Computed values

At the EAM (force field) level, Al₉NiMoTa [R3] (external pressure of 10 GPa) shows an atomic volume of 14.9 Å^3/atom.
According to AM05, In₅Ni₂Zr [I4/mmm] (under biaxial strain of +1% in the (001) plane) has an atomic volume of 18.5 Å^3/atom.
At the r2SCAN meta-GGA level, CaPb₂NAs [P4/mmm] shows an atomic volume of 23.5 Å^3/atom.
At the r2SCAN meta-GGA level, Ge3Si3C2 [Pmm2] shows an atomic volume of 15.8 Å^3/atom.
According to HSEsol, Gd3S2F4 [I4/mmm] has an atomic volume of 16.1 Å^3/atom.
At the PET-OMat-S (machine-learned potential) level, Au₅Mn [C2/m] shows an atomic volume of 17.5 Å^3/atom.
At the WC level, BeRuSi [I4mm] shows an atomic volume of 11.1 Å^3/atom.
According to PET-OMat-S (machine-learned potential), PbTh [I4₁/amd] has an atomic volume of 30.9 Å^3/atom. Experiment gives it a volume of 29.15 Å³/atom (diffraction).
At the PET-OMat-S (machine-learned potential) level, SnCdCu₂Se₄ [Pmm2] shows an atomic volume of 25.5 Å^3/atom. As measured, SnCdCu2Se4 (I-42m) has a volume of 24.26 Å³/atom (diffraction).
At the r2SCAN meta-GGA level, Cu₂Pt [P3̄m1] shows an atomic volume of 13.0 Å^3/atom.
According to Stillinger-Weber (force field), ZnHg₃Cd₂S₆ [Cm] (external pressure of 8 GPa) has an atomic volume of 21.8 Å^3/atom.
At the r2SCAN meta-GGA level, In₅Br₄I [C2/m] shows an atomic volume of 37.3 Å^3/atom.